Q: What does hybrid DFT (HSE06) give for W on Nb's site in wolframite-type ScNbO4 in P2/c?
A: The (+/0) CTL above the VBM is 4.00 eV, the (+/0) CTL below the CBM is 1.21 eV, the (2-/3-) CTL above the VBM is 4.92 eV and the (2-/3-) CTL below the CBM is 0.29 eV.

Task: estimate the r2SCAN with HSE06 band edges result for substitutional Zr on the Sm site in PtSm2BaO5 in P4/mbm, No. 127 (remark: 4f levels left out).
Answer: (+/0) CTL above the VBM 2.62 eV and (+/0) CTL below the CBM 1.28 eV

Task: estimate the r2SCAN+rVV10 result for HgCdTe2 in R3m.
Answer: E$_{form}$ -0.3 eV per atom

Task: estimate the r2SCAN+rVV10 result for the (001) surface plane of tetragonal InZn$_{2}$AgTe$_{4}$ in #121 (top layer half a layer of Zn, then 2 Te, from the bulk band edges).
Answer: ionisation energy 5.1 eV

Q: What does hybrid DFT (HSE06) give for the (100) surface plane of low clinoenstatite magnesium metasilicate (top layer half a layer of Mg, then O, from the bulk band edges)?
A: The ionisation energy is 6.7 eV.

Task: estimate the hybrid DFT (HSE06) result for Ca$_{\mathrm{Ga}}$–Ca$_{\mathrm{Ga}}$ in wurtzite gallium nitride in #186 (remark: the host may rearrange around Ca_Ga–Ca_Ga(+1)).
Answer: metastable (+/0) CTL above the VBM 0.57 eV and metastable (+/0) CTL below the CBM 2.63 eV

Q: What does r2SCAN with HSE06 band edges give for the point defect v$_{\mathrm{B}}$ in rhombohedral Sr$_{6}$CaHfB$_{6}$O$_{18}$ in #148 (remark: further charges may be stable)?
A: The (-/3-) CTL above the VBM is 3.08 eV and the (-/3-) CTL below the CBM is 3.39 eV.

Task: estimate the r2SCAN with HSE06 band edges result for the point defect Mg$_{\mathrm{Y}}$ in monoclinic NaYPO$_{4}$F in #12 (remark: further charges may be stable).
Answer: PL FWHM (300 K, electron capture, initial charge 0) 0.86 eV

Task: estimate the DFT (r2SCAN) result for the (10-1) surface plane of monoclinic C2AS in #4 (top layer O, then AlO).
Answer: shift of the outer O atoms toward the vacuum, relative to the slab midplane 0.26 angstrom

Task: estimate the DFT (r2SCAN) result for the point defect P$_{\mathrm{In}}$ in ZB indium phosphide.
Answer: (2+/+) CTL above the VBM 0.70 eV and (+/0) CTL above the VBM 0.84 eV

Q: What does r2SCAN with HSE06 band edges give for the point defect K$_{\mathrm{Ba}}$ in rhombohedral barium phosphate in #166 (Wyckoff 6c, x = 0, y = 0, z = 0.21, in the chemical potential limit that most favors the defect) (remark: further charges may be stable)?
A: The formation energy (E$_{F}$ = E$_{g}$/2) is -1.42 eV.

Task: estimate the hybrid DFT (HSE06) result for the point defect v$_{\mathrm{O}}$ in molybdenum trioxide-II in #11 (reduced coordinates (0.6, 0.25, 0.18), position 2e) (remark: further charges may be stable).
Answer: (2+/+) CTL above the VBM 2.25 eV, (2+/+) CTL below the CBM 1.29 eV, (+/0) CTL above the VBM 2.62 eV and (+/0) CTL below the CBM 0.92 eV

Task: estimate the DFT (r2SCAN) result for C15 Ir$_{2}$Y.
Answer: E$_{form}$ -0.9 eV per atom
When Ir2Y (Fd-3m) is measured, the formation enthalpy is -178 kJ/mol (give or take 0.029, by direct-synthesis calorimetry).

Q: What does r2SCAN+U give for A-site-ordered perovskite Fe$_{4}$Cu$_{3}$YO$_{12}$?
A: The theoretical electronic band gap is 1.0 eV.

Q: What does r2SCAN with HSE06 band edges give for the point defect Ce$_{\mathrm{Mg}}$ in orthorhombic magnesium tantalate in #60?
A: The number of unpaired electrons per defect of charge +2 is 0.00, the number of unpaired electrons per defect of charge +1 is 1, the number of unpaired electrons per defect of charge -2 is 0.00 and the number of unpaired electrons per defect of charge -3 is 1.

Task: estimate the r2SCAN+U result for the (010) surface plane of triclinic SrCo$_{2}$P$_{2}$O$_{8}$ in #2 (top layer O, then Co, from the bulk band edges).
Answer: ionisation energy 6.5 eV

Q: What does r2SCAN with HSE06 band edges give for the point defect v$_{\mathrm{O}}$ in β-barium orthotitanate (reduced coordinates (0.33, 0.24, 0.81), position 4e) (remark: further charges may be stable)?
A: The ZPL energy for hole capture by the +1 charge state is 3.43 eV, the reorganization energy for hole capture by the q = +1 defect is 1.93 eV, the mean phonon energy E$_{ph}$ for capture of a hole by the +1 charge state is 29 meV, the lower bound on the Huang–Rhys factor S for hole capture in charge state +1 is 65.9, the classical hole capture barrier (q = +1) is 0.29 eV and the PL band maximum ħω_max for radiative capture of a VBM hole in charge state +1 is 1.50 eV.

Q: What does r2SCAN+rVV10 with HSE06 band edges give for Si on Al's site in AgAlSiSe4 in I-4 (remark: further charges may be stable)?
A: The ZPL energy for hole capture by the -1 charge state is 2.03 eV, the reorganization energy for hole capture by the q = -1 defect is 0.56 eV, the mean phonon energy E$_{ph}$ for capture of a hole by the -1 charge state is 24 meV, the lower bound on the Huang–Rhys factor S for hole capture in charge state -1 is 23.1, the classical hole capture barrier (q = -1) is 0.96 eV and the PL band maximum ħω_max for radiative capture of a VBM hole in charge state -1 is 1.47 eV.

Task: estimate the hybrid DFT (HSE06) result for v$_{\mathrm{O}}$–v$_{\mathrm{O}}$ in wurtzite beryllium oxide in #186 (remark: v_O–v_O(-4) may not be converged).
Answer: metastable (3-/4-) CTL above the VBM 8.52 eV and metastable (3-/4-) CTL below the CBM 1.06 eV

Task: estimate the hybrid DFT (HSE06) result for the point defect v$_{\mathrm{O}}$ in monoclinic W$_{2}$Sr$_{3}$O$_{9}$ in #15 (Wyckoff site 8f, x = 0.16, y = 0.01, z = 0.41) (remark: further charges may be stable).
Answer: (2+/+) CTL above the VBM 3.72 eV, (2+/+) CTL below the CBM 0.58 eV, (+/0) CTL above the VBM 3.84 eV and (+/0) CTL below the CBM 0.46 eV

Task: estimate the r2SCAN+U result for the (010) surface plane of monoclinic CrFeY$_{2}$O$_{6}$ in #14 (top layer 2 O, then Y, from the bulk band edges).
Answer: ionisation energy 5.6 eV

Q: What does r2SCAN+rVV10 with HSE06 band edges give for the point defect Si$_{\mathrm{P}}$ in monoclinic Ba$_{2}$GeP$_{2}$ in #14 (reduced coordinates (0.24, 0.1, 0.67), position 4e)?
A: The 300 K emission peak width (FWHM) for capture of a VBM hole by the -1 charge state is 0.21 eV.

Q: What does r2SCAN with HSE06 band edges give for Cl on O's site in Li8Ta2O9 in P-1 (site 2i at 0.42 0.36 0.06) (remark: further charges may be stable)?
A: The number of unpaired electrons per defect of charge +1 is 0.00 and the number of unpaired electrons per defect of charge 0 is 1.

Q: What does r2SCAN with HSE06 band edges give for the point defect Bi$_{\mathrm{In}}$ in orthorhombic perovskite bismuth indate in #33 (remark: further charges may be stable)?
A: The (2+/0) CTL above the VBM is 1.34 eV and the (2+/0) CTL below the CBM is 2.83 eV.